Ir<sub>7</sub>Fe<sub>5</sub> in Cmmm, No. 65 by HSEsol (remark: not the ground state) → calculated E<sub>gap</sub> 0.0 eV
Ni<sub>4</sub>Hf in I4/m, No. 87 by WC → calculated E<sub>gap</sub> 0.0 eV
Al<sub>2</sub>Ge<sub>2</sub>O<sub>7</sub> (010) surface in P2<sub>1</sub>/c, No. 14, 9.6 Å slab by hybrid DFT (HSE06) → calculated E<sub>gap</sub> 4.8 eV
YScTa2Ir4SbP3 in Pm by hybrid DFT (HSE06) → calculated E<sub>gap</sub> 1.0 eV
ordered InTe<sub>0.25</sub>Se<sub>0.375</sub>S<sub>0.375</sub> in Cm, No. 8, two-dimensional (2D) nanosheet, 2-layer by HSE06+D3(BJ) → calculated E<sub>gap</sub> 1.7 eV
HgPd (001) surface in P2<sub>1</sub>3, No. 198, 10.4 Å slab by HSEsol+SOC → calculated E<sub>gap</sub> 0.0 eV
Ga<sub>2</sub>Ag<sub>2</sub>Ca (100) surface in P4/nmm, No. 129, 6.4 Å slab by WC → calculated E<sub>gap</sub> 0.0 eV
Ta<sub>2</sub>FeS<sub>6</sub> in C2/m, No. 12, two-dimensional (2D) nanosheet, 1-layer by r²SCAN+rVV10 → calculated E<sub>gap</sub> 0.0 eV
AlNi<sub>6</sub>Mn in P4/mmm, No. 123 by DFT-PBEsol → calculated E<sub>gap</sub> 0.0 eV
ordered Ga<sub>0.8</sub>Al<sub>0.2</sub>Sb (100) surface in I-4m2, No. 119, 6.5 Å slab by HISS → calculated E<sub>gap</sub> 0.7 eV; vs observed: Ga0.8Al0.2Sb (alloy, F-43m): band gap = 0.94 eV (300 K, cast ingot, p-type 8.6e17 to 2.8e18 cm-3, optical)
TaAgO<sub>3</sub> in P4/mbm, No. 127 by HSEsol → calculated E<sub>gap</sub> 3.1 eV
CuGeO<sub>3</sub> in C2/m, No. 12 by DFT (r2SCAN) (remark: not the ground state) → calculated E<sub>gap</sub> 1.2 eV; vs observed: CuGeO3 (orthorhombic chain germanate, Pmma): band gap = 3.5 eV (optical absorption)
Hg<sub>2</sub>AuAg<sub>3</sub>O<sub>8</sub> in P-1, No. 2 by DFT (r2SCAN) → calculated E<sub>gap</sub> 0.9 eV
Au<sub>2</sub>Sr<sub>2</sub>Sb in P4/mbm, No. 127 by hybrid DFT (HSE06) → calculated E<sub>gap</sub> 0.0 eV
AuHS in Aem2, No. 39 by HSE12 → calculated E<sub>gap</sub> 3.3 eV
La2PtN2 in Fmmm by HSE12s (remark: doubtful) → calculated E<sub>gap</sub> 0.2 eV
SrHOI in Pnma by HSE12+SOC → calculated E<sub>gap</sub> 5.0 eV
BiSbSe3 in Pmn21, sheet, 2 layers by HSEsol → calculated E<sub>gap</sub> 1.2 eV
ordered Sc<sub>0.2</sub>In<sub>0.6</sub>Ga<sub>0.2</sub>N (100) surface in Imm2, No. 44, 5.2 Å slab by hybrid DFT (HSE06) (remark: doubtful: the cells may differ in a second way, such as a distortion that only some of them made, so their differences needn't come from the stated change) → calculated E<sub>gap</sub> 0.6 eV
Mg2C3 in Pnnm, (001) surface, 7.4 Å film by SCAN → calculated E<sub>gap</sub> 1.4 eV
Bi<sub>4</sub>Pt<sub>2</sub>Rh, slab cut parallel to the (001) plane, around 12 Å in thickness, indices relative to the ordered structure's axes, outermost Bi exchanged for Sn by DFT (r2SCAN) → calculated E<sub>gap</sub> 0.0 eV
CdPbOCl<sub>2</sub> (010) surface in P2<sub>1</sub>/c, No. 14, 6.0 Å slab by hybrid DFT (HSE06) → calculated E<sub>gap</sub> 4.7 eV
InSbSTe<sub>2</sub> in Pm, No. 6, two-dimensional (2D) nanosheet, 2-layer by HSE06+D3 → calculated E<sub>gap</sub> 0.4 eV
orthorhombic MnCsO<sub>4</sub> (001) surface in Pnma, No. 62, 11.9 Å slab by hybrid DFT (HSE06) → calculated E<sub>gap</sub> 3.6 eV